Simulation summary

We ran rVV10 on C3H5N9 in P-1, No. 2 ((001) in-plane biaxial strain of -1%) and found that its energy relative to the unstrained cell is 0.331 meV/atom and its mean in-plane stress, positive in tension is -0.552 GPa.

In experiments on unstrained CePt (Cmcm), the volume is 23.78 Å³/atom (diffraction). When CePt in Cmcm, No. 63 (uniaxial strain ε = +2.4% along [100]) is calculated with DFT (PBEsol), the volume is 22.6 Å³/atom.

We ran hybrid DFT (HSE06) on GeNaSb in P63mc, No. 186 and found that its calculated smallest direct gap is 0.871 eV.

We ran PET-OMAD-S (machine-learned potential) on As2Cu6Sr in P4/mmm, No. 123 and found that its lowest optical phonon at the zone centre (negative if imaginary) is 25.24 cm⁻¹.

We ran AM05 on tetragonal perovskite O3SnTi and found that its formation energy is -2.33 eV/atom.

We ran MACE-MPA-0 (machine-learned potential) on BaGa2HfO6 in P4/mmm, No. 123 and found that its elastic constant C44 is 71.33 GPa, its Poisson's ratio (Hill average) is 0.303, its longitudinal speed of sound in a polycrystal is 5.819 km/s, its transverse speed of sound in a polycrystal is 3.096 km/s and its elastic Debye temperature is 453.3 K.

We ran MACE-MPA-0 (machine-learned potential) on AuCu3DyPd in R3m, No. 160 and found that its formation energy is -0.42 eV/atom.

When SrCaMgPAs in Cmc21 is calculated with DFT (r2SCAN), the formation energy is -1.28 eV/atom.

We ran vdW-DF3-opt2 on AlCu5Pt2 in C2/m, No. 12 and found that its calculated band gap is 0.00 eV.

We ran DFT (PBEsol) on AuCu2Fe in R-3m, No. 166 and found that its density is 11.99 g/cm³, its mean distance to the nearest neighbour is 2.560 Å, its lattice constant a is 2.668 Å, its lattice constant c is 25.61 Å and its mean distance from the Cu site to its 12 nearest neighbours is 2.650 Å.

When Bi2Ga2Se5 in P-3m1, No. 164 is calculated with r2SCAN+rVV10, the volume is 25.2 Å³/atom.

We ran B1WC on Mg2O8P2Sr in R-3, No. 148 (lattice fixed to that of SrMg2As2O8) and found that its calculated smallest direct gap is 6.462 eV.

Experiment gives Au2V (Cmcm) a volume of 15.93 Å³/atom (diffraction). We ran DFT (PBEsol) on Au2V in P6/mmm, No. 191 (remark: not the ground state; doubtful) and found that its volume is 16.1 Å³/atom.

We ran DFT (PBEsol) on Zn9Ni2Au in P4/mmm (remark: doubtful) and found that its volume is 13.2 Å³/atom.

Experimentally, Al2Cu (I4/mcm) has a formation enthalpy of -40.2 kJ/mol (θ). When theta-Al2Cu in I4/mcm, No. 140 is calculated with DFT (PBEsol), the formation energy is -0.18 eV/atom.

We ran DFT-LDA on Ir2Ti in I41/amd, No. 141 and found that its calculated band gap is 0.00 eV.

When Ti5Cu6Al in Immm is calculated with DFT (r2SCAN), the calculated band gap is 0.00 eV.

We ran HSE12s on Ge2Rh2U in I4/mmm, No. 139 (uniaxial strain ε = +0.8% along [100]) and found that its magnetic moment is 0.00 μB/atom.

We ran sX-LDA on As3Be4Rb in P4/mmm, No. 123 (lattice fixed to that of CsBe4As3) and found that its calculated smallest direct gap is 1.233 eV.

We ran DFT-LDA on HfTi2Mo2N5 in R-3m and found that its density of states within about 0.2 eV of the Fermi level is 0.541 states/eV per atom.

We ran MACE-MPA-0 (machine-learned potential) on Al2BaMn2 in I4/mmm, No. 139 (remark: doubtful: it relaxed to a cell whose proportions differ from the given one's by over 8%) and found that its bulk modulus is 58 GPa.

We ran AM05 on As2Mo2P in Cm, No. 8 and found that its density of states within about 0.2 eV of the Fermi level is 0.280 states/eV per atom.

We ran DFT (PBEsol) on FeNi4PdPt2 in P-4m2, No. 115 (P = 12 GPa) and found that its lattice constant a is 3.595 Å, its lattice constant c is 14.56 Å, its density is 13.89 g/cm³, its mean distance to the nearest neighbour is 2.518 Å, its shortest distance from Ni to its first shell of neighbours is 2.496 Å and its longest distance from Ni to its first shell of neighbours is 2.631 Å.

When BeS3SeZn3 in P3m1, No. 156 is calculated with PET-OMAD-S (machine-learned potential), the bulk modulus is 76 GPa.

When MoSi2V2 in P4/mbm, No. 127 is calculated with PET-OMat-S (machine-learned potential), the bulk modulus is 195 GPa.

We ran WC on PbSe3Sn in Amm2, No. 38 (remark: doubtful: the cells may differ in a second way, such as a distortion that only some of them made, so their differences needn't come from the stated change) and found that its density of states within about 0.2 eV of the Fermi level is 0.201 states/eV per atom.

When CrPbS2 in P4/nmm, No. 129 is calculated with DFT (PBEsol), the formation energy is -0.40 eV/atom.

When CoIn3Mg in Pm-3m, No. 221 is calculated with AM05 (remark: doubtful: it includes the strain energy of another functional's geometry), the formation energy is 0.10 eV/atom.

When Ga2Ru2Sr in I4/mmm, No. 139 is calculated with MACE-MPA-0 (machine-learned potential), the lowest optical phonon at the zone centre (negative if imaginary) is 31.31 cm⁻¹.

We ran DFT (r2SCAN) on MoNiAg2Al6 in Amm2 and found that its density of states within about 0.2 eV of the Fermi level is 0.287 states/eV per atom.

When Ag3Al5 in Cm is calculated with DFT (PBEsol), the calculated band gap is 0.00 eV.

When BaNb2O6 in Pmma, No. 51 ((001) in-plane biaxial strain of +1.2%) is calculated with DFT (r2SCAN), the energy relative to the unstrained cell is 3.598 meV/atom and the mean in-plane stress, positive in tension is 3.631 GPa.